Calculated properties

* BeHg₂Te₃ in P3m1, trigonal: PBEsol formation energy -0.13 eV/atom
* LuZr₃N₄ in Pm3̄m, cubic: PET-OMAD-S (machine-learned potential) formation energy -1.90 eV/atom
* Ca₂CdSe₂F₂ in P4̄m2, tetragonal: PBEsol formation energy -2.40 eV/atom
* K2OsO2BrCl3 in Fmm2: r2SCAN+D3(BJ)-ATM formation energy -1.48 eV/atom
* HfTiPd in P4/nmm, tetragonal: r²SCAN formation energy -0.48 eV/atom
* Pt₃Cu₅ in R3̄m, rhombohedral: LAK formation energy -0.19 eV/atom
* La₂Rh₃Ge in R3̄m, rhombohedral: PBEsol formation energy -0.84 eV/atom
* Sc2RuCd2 in I4/mmm: PBEsol formation energy -0.42 eV/atom
* HfZr₂Ti₃Al₆ in C2/m, monoclinic: r²SCAN formation energy -0.45 eV/atom
* ordered Mg₀.₄Cd₀.₄Zn₀.₂Te in R3m, rhombohedral: LDA (remark: doubtful: it includes the strain energy of another functional's geometry) formation energy -0.53 eV/atom
* HfWSi2C4 in P3m1: PBEsol formation energy 0.10 eV/atom
* LaYHgZn in F4̄3m, cubic: mBEEF formation energy -0.49 eV/atom
* Mg₃AlGaSe₆ in R3m, rhombohedral: LDA (remark: doubtful: it includes the strain energy of another functional's geometry) formation energy -0.89 eV/atom
* BeCdSn₂P₄ in I4̄, tetragonal: PBEsol+D3 (remark: doubtful: it includes the strain energy of another functional's geometry) formation energy -0.16 eV/atom
* LaAuAgGe₂ in I4̄m2, tetragonal: MACE-MPA-0 (machine-learned potential) formation energy -0.55 eV/atom
* ScAl₄As₅ in I4̄, tetragonal: SevenNet-l3i5 (machine-learned potential) formation energy -0.55 eV/atom
* KRbCrH₅ in Pmmm, orthorhombic: optPBE-vdW (remark: not the ground state) formation energy -0.16 eV/atom
* Ga₃B₂P₅ in Imm2, orthorhombic: r²SCAN formation energy -0.35 eV/atom
* C16 Zr₂Ni: LAK (remark: doubtful: it includes the strain energy of another functional's geometry) formation energy -0.21 eV/atom; vs measured: formation enthalpy -93.61 kJ/mol, or -0.3234 eV/atom (298 K, direct synthesis calorimetry)
* K₂PbZrTe₄ in P2/m, monoclinic: SevenNet-0 (machine-learned potential) formation energy -0.91 eV/atom
* ordered PbZnS₁.₅Te₀.₅ in Pm, monoclinic: r2SCAN+rVV10 formation energy -0.68 eV/atom
* TaMoAs2 in Imm2: HSE06 (remark: doubtful: it includes the strain energy of another functional's geometry) formation energy -0.49 eV/atom
* β-Nb2C in P-31m: r2SCAN+SOC formation energy -0.61 eV/atom; vs measured: Nb2C (phase not stated): formation enthalpy -45.4 kcal/mol, or -0.656 eV/atom (298 K)
* ordered Ga₀.₂Al₀.₈As in I4̄, tetragonal: AM05 formation energy -0.38 eV/atom